First-principles data

formula; symmetry; case; theory; remark; result; observed
AsCuGa2O6; C2/c, #15; -; hybrid DFT (HSE06); -; calculated energy band gap 2.65 eV; -
As2GeSn; C2/m, #12; -; r²SCAN+rVV10; -; magnetic moment 0.00 μB per atom; -
As2Ca2Sr3Te2; R-3m, #166; -; hybrid DFT (HSE06); -; "calculated smallest direct gap 2.65 eV; calculated SOC-corrected band gap 2.13 eV"; -
inverse spinel Mg2O4Ti; Imma, #74; -; hybrid DFT (HSE06); -; HSE06 minimum same-k energy spacing from the lowest conduction band to the next near the conduction band minimum (up to 5 eV) 0.62 eV; -
W8SnBi; I4mm; -; r²SCAN+rVV10; with spin-orbit coupling; E_hull (compound itself excluded from the hull) 112 meV per atom; -
In2Se5; C2/c, #15; -; r²SCAN+rVV10; -; "shear modulus of elasticity 10 GPa; Young's modulus E 26 GPa"; -
BaCa3Te4O16; P2; -; DFT (r2SCAN); -; "density ρ 4.81 g/cm3; cohesion energy 4.55 eV/atom"; -
BiMgPt; F-43m, #216; -; r²SCAN+rVV10; -; magnetic moment 0.00 μB per atom; -
CdMg4S5; C2/m, #12; (101) surface plane; r²SCAN+rVV10; -; ionization potential (IP) 5.54 eV; -
As2BaLa2Mg2O12Sr; P42/nnm, #134; -; DFT (r2SCAN); -; "density ρ 6.33 g/cm3; cohesion energy 5.52 eV/atom"; -
Al3Ir4Li; I4/mmm, #139; (100) surface plane; r²SCAN+rVV10; -; surface formation energy 2.77 J/m^2; -
BeGeN2; Pna21, #33; -; DFT (r2SCAN); -; calculated energy band gap 4.14 eV; BeGeN2 (Pmc21): band gap = 4.9 eV (powder, diffuse reflectance)
LiNa3O7P2; C2221, #20; -; hybrid DFT (HSE06); -; calculated energy band gap 7.06 eV; -
cubic Laves phase HfW2; -; -; DFT (r2SCAN); -; K0 231 GPa; -
InO2Rb; Pbca, #61; -; an optimally tuned hybrid (PBE-based, with a spin-orbit correction); -; calculated direct–fundamental bandgap difference (optimally tuned hybrid functional) 0.00 eV; -
CeI2Te2; C2/m, #12; (001) surface plane; r²SCAN+rVV10; -; ionization potential (IP) 5.57 eV; -
C2K2O4; Pbam, #55; (001) surface plane; r²SCAN+rVV10; -; surface formation energy 0.47 J/m^2; -
Li2BaGeS4; I-42m; -; DFT (r2SCAN); -; K0 43 GPa; -
F2Mg; Pnma, #62; -; hybrid DFT (HSE06); -; calculated smallest direct gap 9.35 eV; F2Mg (P42/mnm): band gap = 12.4 eV (reflectance)
O4ScV; C2/c, #15; -; r²SCAN+rVV10; -; "density ρ 4.35 g/cm3; E_hull (compound itself excluded from the hull) 28 meV per atom; cohesion energy 6.56 eV/atom"; O4ScV (I41/amd): density = 3600 kg/m³
BaZr16C12O8; R-3m; -; DFT (r2SCAN); -; "surface energy γ of the lowest-energy face in its most stable termination 0.43 J/m^2; electron work function for the energetically most favorable surface orientation and termination 1.52 eV"; -
Cs2HfS3; Cmcm, #63; -; r²SCAN+rVV10; -; "density ρ 4.57 g/cm3; E_hull (compound itself excluded from the hull) -85 meV per atom; cohesion energy 4.70 eV/atom"; -
Pb2MnO4; P42/mbc; -; r²SCAN+U; -; "density ρ 8.17 g/cm3; E_hull (compound itself excluded from the hull) 33 meV per atom"; -
Fe2Mn3Si3; P63/mcm, #193; -; DFT (r2SCAN); -; "maximum local magnetic moment 3.21 Bohr magnetons; magnetic polarization J 1.55 T; Fermi-level spin polarization magnitude 22 %; energy of the lowest non-ferromagnetic order relative to the ferromagnetic state 18 meV per magnetic atom"; -
AcLaN12Y10; P4mm, #99; -; DFT (r2SCAN); -; "density ρ 6.31 g/cm3; E_hull (compound itself excluded from the hull) 39 meV per atom; cohesion energy 6.25 eV/atom"; -
CoNiAs2; Pmma; (011) surface, slab: large; RPBE; -; "RPBE adsorption energy of H -0.05 eV; RPBE adsorption energy of O 1.20 eV; RPBE adsorption energy difference E_ads(H) − E_ads(O) -1.25 eV"; -
Cu2Dy3La3S14Si2; P3, #143; -; hybrid DFT (HSE06); 4f levels left out; "calculated smallest direct gap 2.84 eV; calculated SOC-corrected band gap 2.64 eV"; -
GeO4Rh; Cmmm, #65; -; DFT (r2SCAN); -; K0 252 GPa; -
Ge3RhRu; P-4c2, #116; -; DFT (r2SCAN); -; magnetic moment 0.00 μB per atom; -
HfS8Si3; P21, #4; -; r²SCAN+rVV10; -; magnetic moment 0.00 μB per atom; -
AlCaLiMg2N4Sr; P2/m, #10; gap: HSE06, wavelength: 589, thickness: 500; DFT (r2SCAN); -; calculated Kane energy parameter of the lowest vertical band-to-band transition 0.16 eV; -
MgCd2As6O18; R-3m; (10-12) surface; r²SCAN+rVV10; -; surface formation energy 1.21 J/m^2; -